First-principles data

Experimentally, KMnSb (P4/nmm) has a volume of 29.00 Å³/atom (diffraction). Within DFT (PBEsol), KMnSb (P4/nmm, #129) is found to have a mean atomic volume of 27.6 A^3/atom.